DFT results

According to HSE06, Cd_Al in tetragonal Pd2CuAl4 in P4/mmm (1 in 16) (remark: doubtful: it includes the strain energy of another functional's geometry) has a substitution energy E_sub of 0.95 eV.

At the rVV10 level, cubic NbPdCu4 in F-43m shows a density of electronic states g(E) within roughly 0.4 eV on either side of the Fermi level of 0.542 states/eV per atom.

At the r2SCAN level, monoclinic NaAuSe2 in P21/c shows a mean atomic volume of 24.3 A^3/atom. In experiments on it, the volume is 23.74 Å³/atom (diffraction).

According to r2SCAN, v_Bi (q = 0) in hexagonal Rh6B2Sn3Bi2 in P-62m (26-atom cell) has an avg. 1NN radial relaxation around the defect (+ outward, − inward) of 0.073 Å and a largest displacement of a host atom of 0.102 Å.

At the PET-MAD-S 1.6 (machine-learned potential) level, tetragonal MgSc2Sn2 in P4/mbm shows a frequency of the lowest Γ-point optical mode (negative values denote imaginary frequencies) of 91.84 cm-1.

At the GAM level, a neutral Sn interstitial in Mg4SnSiO8 in P3m1 (42-atom cell, from the pure elements) shows a formation enthalpy of 3.13 eV.

At the PBEsol level, the (100) surface of Cd4AsSe2I in I-42m (15.6 Å film) shows an electron affinity (EA) of 4.15 eV.

At the TASK level, C_O (site 3 of 4) in monoclinic lanthanum tantalate (3.12% C) shows a calculated largest spacing between adjacent energy levels near the Fermi level of 1.952 eV and a calculated energy gap between occupied and unoccupied states of 1.952 eV.

At the HSE06 level, a neutral Sr vacancy in Sr2CaAu4Ga3 in P-4m2 (30-atom cell) shows a density of electronic states g(E) within roughly 0.4 eV on either side of the Fermi level of 0.405 states/eV per atom.

At the optB88-vdW level, orthorhombic SrCu2GeSe4 in Ama2 shows a calculated largest spacing between adjacent energy levels near the Fermi level of 0.664 eV and a calculated energy gap between occupied and unoccupied states of 0.664 eV.

According to mBEEF, a (110)-oriented surface of chalcopyrite GaAlAs2 (10.0 Å film) (remark: doubtful: it includes the strain energy of another functional's geometry) has a surface energy per unit area of 0.77 J m-2.

At the PBEsol level, v_Nb (q = 0) (8-fold site) in orthorhombic Ti4Nb3Pd in Pmmm (32-atom cell) shows a density of electronic states g(E) within roughly 0.4 eV on either side of the Fermi level of 1.352 states/eV per atom.

According to r2SCAN, Cs2OsCl6 in Fm-3m has a cell length a of 10.28 Å. In the lab, it shows a = 10.21 Å.

According to vdW-DF-cx, v_Th (q = 0) in C15 ThOs2 (24-atom cell, Os-rich) (remark: doubtful: it includes the strain energy of another functional's geometry) has a formation enthalpy of 3.09 eV.

At the r2SCAN level, cubic Nb3Ru in Fm-3m shows a density of electronic states g(E) within roughly 0.4 eV on either side of the Fermi level of 0.597 states/eV per atom.

At the PBEsol level, a (010)-oriented surface of orthorhombic ScInN2 in Pmc21 (18.3 Å film) shows a calculated band gap of 1.23 eV.